First-principles data

formula; space group; experiment; theory; result
rock-salt CaTe; Fm-3m; -; revPBE+D3; "rigidity modulus μ of the isotropic aggregate 27.4 GPa; isotropic Young's modulus 67.4 GPa; effective isotropic Poisson ratio 0.232; elastic constant C11 105 GPa; elastic constant C12 10.3 GPa; elastic constant C13 10.3 GPa"
Co2SiO4 (cobalt(II) orthosilicate); Pnma, No. 62; shear modulus 62 GPa (ultrasonic resonance), Poisson's ratio 0.316 (olivine, single crystal, 298 K, Hill average of single-crystal constants, resonance); r2SCAN+rVV10; "rigidity modulus μ of the isotropic aggregate 63.7 GPa; isotropic Young's modulus 168 GPa; effective isotropic Poisson ratio 0.321; elastic constant C11 205 GPa; elastic constant C12 108 GPa; elastic constant C13 116 GPa"
AlSb; F-43m; shear modulus 31.9 GPa, Young's modulus 79.4 GPa (zincblende, isotropic polycrystal average), Poisson's ratio 0.268 (isotropic average of measured elastic constants), C11 89.4 GPa (ZnS type, single crystal, adiabatic), C12 44.2 GPa (single crystal, 298 K, adiabatic); vdW-DF2; "rigidity modulus μ of the isotropic aggregate 27.5 GPa; isotropic Young's modulus 67.4 GPa; effective isotropic Poisson ratio 0.226; elastic constant C11 67.1 GPa; elastic constant C12 28.0 GPa; elastic constant C13 28.0 GPa"
triclinic CuWO4; P-1; -; MS2; "rigidity modulus μ of the isotropic aggregate 53.9 GPa; isotropic Young's modulus 139 GPa; effective isotropic Poisson ratio 0.286; elastic constant C11 180 GPa; elastic constant C12 106 GPa; elastic constant C13 102 GPa"
karrooite (magnesium dititanate); -; Young's modulus 250 GPa (298 K); DFT-r2SCAN; "rigidity modulus μ of the isotropic aggregate 79.9 GPa; isotropic Young's modulus 209 GPa; elastic constant C13 113 GPa; elastic constant C33 271 GPa; elastic constant C44 82.9 GPa; elastic constant C66 56.0 GPa"
rhodochrosite (manganese(II) carbonate); -; C11 224 GPa (Brillouin scattering), C12 93 GPa (Brillouin scattering), C13 76 GPa (Brillouin scattering); DFT-PBE; "rigidity modulus μ of the isotropic aggregate 40.1 GPa; isotropic Young's modulus 105 GPa; effective isotropic Poisson ratio 0.313; elastic constant C11 184 GPa; elastic constant C12 80.7 GPa; elastic constant C13 59.8 GPa"
rock-salt rubidium iodide; Fm-3m, No. 225; shear modulus 5.02 GPa (rock salt, 300 K, Hill average of measured single-crystal constants, ultrasonic pulse), Young's modulus 13 GPa (polycrystal, 298 K), Poisson's ratio 0.31 (polycrystal, 298 K), C11 25.56 GPa (cubic, single crystal, 300 K), C12 3.78 GPa (B1, single crystal, 298 K, adiabatic); DFT-PBEsol; "rigidity modulus μ of the isotropic aggregate 5.30 GPa; isotropic Young's modulus 13.7 GPa; effective isotropic Poisson ratio 0.294; elastic constant C11 27.4 GPa; elastic constant C12 2.9 GPa; elastic constant C13 2.9 GPa"
half-Heusler ZrCoSb; F-43m; Young's modulus 207 GPa (half-Heusler, polycrystal, PEM); PBE+U; "rigidity modulus μ of the isotropic aggregate 78.6 GPa; isotropic Young's modulus 198 GPa; effective isotropic Poisson ratio 0.259; elastic constant C11 267 GPa; elastic constant C12 71.8 GPa; elastic constant C13 71.8 GPa"